Compound	Symmetry	Case	Functional	Remark	Result	lab value
CuAu-I ordered In<sub>0.5</sub>Ga<sub>0.5</sub>As	-	-	DFT-PBEsol	doubtful	bulk elastic modulus 66 GPa	-
ordered Hg<sub>0.5</sub>Zn<sub>0.5</sub>Te	P6<sub>3</sub>mc	-	MACE-MPA-0+D3(BJ) (machine-learned potential)	-	c<sub>44</sub> 13.69 GPa; Poisson's ratio (Voigt–Reuss–Hill average) 0.346; polycrystalline longitudinal elastic wave velocity v<sub>l</sub> 3.121 km/s; transverse wave speed c<sub>T</sub> in a polycrystalline solid 1.516 km/s; Debye temperature (elastic) 160.1 K	-
Ga<sub>6</sub>N<sub>5</sub>P	P-6m2	-	DFT (LDA)	doubtful: the gap is so narrow that the bands may be inverted	directionally averaged hole effective mass (harmonic mean) 0.305 m₀	-
W3MoSe8	-	sheet, on the lattice of W3MoS8	HSE06@PBE	-	E<sub>vac</sub> − E<sub>CBM</sub> 3.29 eV	-
CdSiNSb	P3m1	+0.75% uniaxial strain parallel to [1-100]	MACE-MPA-0 (machine-learned potential)	-	lowest zone-centre optic mode frequency (negative when imaginary) 65.91 cm⁻¹	-
ordered Ge<sub>0.5</sub>Si<sub>2.5</sub>N<sub>4</sub>	Pm	+1% biaxial strain parallel to (010)	HSE06@PBE	-	theoretical E<sub>gap</sub> 5.51 eV	-
ordered Cd<sub>0.5</sub>Zn<sub>0.5</sub>O	P-4m2	-	DFT (LDA)	-	lowest zone-centre optic mode frequency (negative when imaginary) 91.51 cm⁻¹	-
ordered Cd<sub>0.5</sub>Zn<sub>0.5</sub>S<sub>0.5</sub>Se<sub>0.5</sub>	Pmm2	+3.6% uniaxial deformation along [010], cell otherwise fixed	HSE06@PBE	-	theoretical min. direct gap 1.722 eV	Cd0.5Zn0.5S0.5Se0.5 (wurtzite, P63mc): band gap 2.45 eV (film, 300 K, optical transmission)